Simulation summary

formula & space group & system & functional & remark & result & measured \\
\hline
YC₃O₆H₃ & R3m, no. 160 & neutral C vacancy defect (Vac_C), periodic cell with 26 atoms & evGW0@r²SCAN & - & calculated largest eigenvalue gap in the neighborhood of the Fermi level 4.178 eV; calculated energy gap between occupied and unoccupied states 4.178 eV & - \\
MgCdHg₆S₈ & P-42m, no. 111 & neutral S on the Hg site (S_Hg) (site 2 of 3), periodic cell with 32 atoms & HSE06 & - & calculated largest eigenvalue gap in the neighborhood of the Fermi level 1.155 eV; calculated energy gap between occupied and unoccupied states 1.155 eV & - \\
BiRhBr₆ & - & neutral Bi vacancy defect (Vac_Bi) in a sheet, periodic cell with 32 atoms & HSE06 & - & calculated largest eigenvalue gap in the neighborhood of the Fermi level 1.505 eV; calculated energy gap between occupied and unoccupied states 1.103 eV; net magnetic moment of the simulation cell (spin only) 3 μB; largest atomic spin magnetic moment 0.349 μB & - \\
K2NiF4-type barium orthostannate & - & - & B1WC & - & calculated largest eigenvalue gap in the neighborhood of the Fermi level 4.239 eV; calculated energy gap between occupied and unoccupied states 4.239 eV & - \\
ilmenite CdSnO3 & R-3 & - & HSE06 & - & calculated largest eigenvalue gap in the neighborhood of the Fermi level 2.790 eV; calculated energy gap between occupied and unoccupied states 2.790 eV & band gap = 3.07 eV (ilmenite) \\
Ga₃Al₄N₇ & R3m, no. 160 & P at the N position (P_N) (site 7 of 7), 3.57% P doping & HSE06 & - & calculated largest eigenvalue gap in the neighborhood of the Fermi level 2.330 eV; calculated energy gap between occupied and unoccupied states 2.330 eV & - \\
Ti3SeO8 & P1 & S substituting for O (site 3 of 8), 1 in 24 & HSE06 & - & calculated largest eigenvalue gap in the neighborhood of the Fermi level 2.868 eV; calculated energy gap between occupied and unoccupied states 2.868 eV & - \\
Sn₂TiO₄ & P4₂/mbc, no. 135 & Ge at the Sn position (Ge_Sn), site fraction 1/8 & DD-r²SCANH & - & calculated largest eigenvalue gap in the neighborhood of the Fermi level 2.171 eV; calculated energy gap between occupied and unoccupied states 2.171 eV & undoped Sn2TiO4 (P42/mbc): band gap = 1.5 eV (powder, surface photovoltage spectroscopy) \\
CaGe2O5 & Pbam & Br substituting for O (site 1 of 4), 1 in 20 & HSE06 & - & calculated largest eigenvalue gap in the neighborhood of the Fermi level 3.155 eV; calculated energy gap between occupied and unoccupied states 0.000 eV & - \\
Zn₅SSe₃Te & Cm, no. 8 & - & PBE0-1/3 & - & calculated largest eigenvalue gap in the neighborhood of the Fermi level 2.582 eV; calculated energy gap between occupied and unoccupied states 2.582 eV & - \\
Na₂AgP & Cmcm, no. 63 & - & DD-r²SCANH & - & calculated largest eigenvalue gap in the neighborhood of the Fermi level 1.477 eV; calculated energy gap between occupied and unoccupied states 1.477 eV & - \\
Tl3CoCl5 & I4/mcm & neutral Tl interstitial, 36-atom cell & r2SCAN & - & calculated largest eigenvalue gap in the neighborhood of the Fermi level 1.369 eV; calculated energy gap between occupied and unoccupied states 0.000 eV & - \\
barium manganese niobate (Ba₃MnNb₂O₉) & P-3m1, no. 164 & - & PBEsol & doubtful & calculated largest eigenvalue gap in the neighborhood of the Fermi level 0.933 eV & - \\
potassium ferrite (KFeO₂) & I-42d, no. 122 & - & HISS & - & calculated largest eigenvalue gap in the neighborhood of the Fermi level 5.602 eV; calculated energy gap between occupied and unoccupied states 5.602 eV; largest atomic spin magnetic moment 3.958 μB & KFeO2 (Pbca): ordered moment = 3.91 μB (for Fe, neutron powder diffraction) \\
KB3H8 & P21/m & - & GW (G₀W₀@HSE06) & - & calculated largest eigenvalue gap in the neighborhood of the Fermi level 9.171 eV; calculated energy gap between occupied and unoccupied states 9.171 eV & - \\
PdB11Si4 & P1 & far pair & HSE06 & - & calculated largest eigenvalue gap in the neighborhood of the Fermi level 0.380 eV; calculated energy gap between occupied and unoccupied states 0.380 eV & - \\